Simulation summary

We ran PBE on the tantalum molybdenum carbide Ta2MoC3 [I4/mmm] and found that its calculated band-gap energy is 0.00 eV.
We ran PBEsol on RbAu3NI [P3m1] (remark: doubtful) and found that its electronic density of states near the Fermi level (within about 0.2 eV) is 0.044 states/eV per atom.
When the tungsten molybdenum sulfide WMoS4 [Pm] ((001) biaxial strain, ε = +0.75%) is calculated with GW (G0W0@PBEsol), the calculated direct gap E_g,dir is 2.037 eV. In the lab, unstrained Mo0.5W0.5S2 (alloy, 2H, P63/mmc) shows a smallest direct gap of 1.94 eV (80 K, reflectance spectroscopy).
When PtB [P63/mmc] is calculated with r²SCAN, the electronic density of states near the Fermi level (within about 0.2 eV) is 0.368 states/eV per atom and the Fermi-surface average of v_F is 6.280 10⁵ m/s.
When the scandium vanadium bromide ScVBr6 [P-31m] is calculated with r²SCAN, the electronic density of states near the Fermi level (within about 0.2 eV) is 0.671 states/eV per atom, the spin polarization around the Fermi energy is 100 % and the maximum local spin moment is 1.821 Bohr magnetons.
We ran PBEsol on the lanthanum titanium bismuth oxide La2TiBiO6 [R3] (pressurized to 4 GPa) and found that its magnetic moment is 0.10 μB per atom.
We ran PBE on the barium nitride Ba2N [R-3m] and found that its electronic density of states near the Fermi level (within about 0.2 eV) is 0.605 states/eV per atom, its Fermi-surface average of v_F is 2.840 10⁵ m/s, its intraband plasma frequency ω_p (isotropic average) is 2.074 eV, its Drude ħω_p (ab-plane component) is 2.478 eV, its ħω_p,c is 0.793 eV and its direction-averaged resistivity scaling figure of merit (ρ_0λ) is 34.45 10⁻¹⁶ Ω m².
We ran PET-OMat-S+D3(BJ) (machine-learned potential) on In2SeS [Pnma] and found that its bulk modulus B_0 is 29 GPa.
When Au5Ag intermetallic [P2/m] ((001) biaxial strain, ε = +1.2%) is calculated with PET-OMAD-S (machine-learned potential), the elastic strain energy is 2.113 meV/atom and the mean biaxial stress (tension positive) is 1.600 GPa.
We ran r²SCAN on HfZr3C4 [Pm-3m] (+2% uniaxial strain along [111], other dimensions held) and found that its electronic density of states near the Fermi level (within about 0.2 eV) is 0.107 states/eV per atom, its elastic strain energy is 7.242 meV/atom and its axial stress under uniaxial loading (tensile positive) is 9.084 GPa.
When the hafnium molybdenum oxide HfMoO5 [C2] (pressurized to 8 GPa) is calculated with PBE, the volume per atom is 11.7 Å³/atom.
When TaSi2C3 [P3m1] is calculated with rVV10, the ΔE_f is 0.49 eV/atom.
When GeSiO4 [P21/c] is calculated with HSE06@PBE, the calculated direct gap E_g,dir is 4.958 eV.
We ran PBE on HfTi2C3 [I4/mmm] and found that its ΔE_f is -0.88 eV/atom.
We ran r²SCAN on BaPbPBr [Pmm2] (remark: without LO-TO splitting) and found that its ω_max(Γ) is 269 cm-1.
When SnSi4C5 [R3m] is calculated with PBEsol, the CBM effective mass is 0.36 mₑ.
We ran LAK on the barium strontium ruthenium oxide BaSrRuO4 [I4mm] (under biaxial strain of -4.5% in the (001) plane, other dimensions fixed) and found that its electronic density of states near the Fermi level (within about 0.2 eV) is 0.387 states/eV per atom.
When LuScPCl [R3m] is calculated with SevenNet-0 (machine-learned potential) (remark: without LO-TO splitting), the ω_max(Γ) is 300 cm-1.
We ran PBEsol on the magnesium aluminum oxide MgAl2O4 [R3m] and found that its volume per atom is 9.5 Å³/atom. When MgAl2O4 (Fd-3m) is measured, the volume is 9.42 Å³/atom (diffraction).
We ran r²SCAN on HfNbN2 [P2/m] and found that its electronic density of states near the Fermi level (within about 0.4 eV) is 0.423 states/eV per atom and its configurational energy (C2/m ordering taken as zero) is 79.05 meV/atom.
When K2TaSbO6 [P4/mmm] is calculated with PET-MAD-S 1.6 (machine-learned potential), the wavenumber of the lowest-lying optical phonon at the Brillouin zone centre (negative if imaginary) is 36.18 cm-1.
When Zn5S3Se2 [R3m] is calculated with PBE+D3(BJ) (remark: doubtful: it includes the strain energy of another functional's geometry), the ΔE_f is -0.68 eV/atom.
When Ni3Sn3In intermetallic [Cm] is calculated with PBE, the ΔE_f is -0.20 eV/atom.
When Co2Al5 intermetallic [P63/mmc] ((0001) biaxial strain, ε = -3%) is calculated with r²SCAN, the electronic density of states near the Fermi level (within about 0.4 eV) is 0.243 states/eV per atom, the elastic strain energy is 24.90 meV/atom and the mean biaxial stress (tension positive) is -10.14 GPa.